First-principles data

According to r²SCAN+D4, Bi2O2BrCl (space group No. 99) has a formation energy of -1.38 eV/atom.

At the DFT-r2SCAN level, ErFeSi (space group No. 129) shows a formation energy of -0.57 eV/atom.

According to DFT-r2SCAN, CaTa2N3 (space group P63/mcm) has a formation energy of -1.37 eV/atom.

At the DFT-r2SCAN level, WNi6Al (space group No. 123) shows a formation energy of -0.19 eV/atom.

At the DFT-r2SCAN level, Lu2S3 (space group R-3c) shows a formation energy of -2.31 eV/atom.

In the lab, TiZnAl2 (alloy, Pm-3m) shows a formation enthalpy of -140 kJ/mol (300 K, direct drop calorimetry). At the r²SCAN+rVV10 level, TiZnAl2 (space group P4/mmm) shows a formation energy of -0.42 eV/atom.

At the DFT-r2SCAN level, SrAg2Si2 (space group No. 139) shows a formation energy of -0.31 eV/atom.

At the r²SCAN+rVV10 level, KSn2Se3 (space group No. 164) shows a formation energy of -0.71 eV/atom.

According to DFT-r2SCAN, LiRa3Zr5Ta3O21 (space group Cmc21) has a formation energy of -3.41 eV/atom.

According to DFT-r2SCAN, InGaO2 (space group No. 46) has a formation energy of -1.54 eV/atom.

According to r²SCAN+rVV10, Ba4Zr3S10 (space group No. 139) has a formation energy of -2.19 eV/atom.

At the r²SCANh level, Sr3Zr2O7 (space group No. 139) shows a formation energy of -3.47 eV/atom.

At the DFT-r2SCAN level, TcIr3 (space group No. 194) shows a formation energy of -0.17 eV/atom.

According to r²SCAN+U, BaMn2Si2O7 (space group No. 15) has a formation energy of -2.87 eV/atom.

At the r²SCAN+rVV10 level, Sr4Se3 (space group No. 166) shows a formation energy of -2.00 eV/atom.

According to r²SCAN+U, Mg2CoNb2O8 (space group No. 15) has a formation energy of -2.79 eV/atom.

According to DFT-r2SCAN, Au4SnO4 (space group No. 86) has a formation energy of -0.38 eV/atom.

At the r²SCAN+rVV10 level, Ca2GdO3 (space group P-3m1) shows a formation energy of -3.18 eV/atom.

At the r²SCANh level, Be2SnGeP4 (space group No. 82) shows a formation energy of -0.32 eV/atom.

According to DFT-r2SCAN, Ba4Ag3Mn2O4S4 (space group Ibam) has a formation energy of -1.83 eV/atom.

At the DFT-r2SCAN level, Heusler Rh2MnSn (space group Fm-3m) shows a formation energy of -0.59 eV/atom.

At the r²SCAN+rVV10 level, Ca6SnO8 (space group No. 225) shows a formation energy of -3.04 eV/atom.

At the r²SCAN+U level, La2MnZrO6 (space group P21/c) shows a formation energy of -3.48 eV/atom.

According to r²SCAN+rVV10, BaCu4As2 (space group No. 166) has a formation energy of -0.41 eV/atom.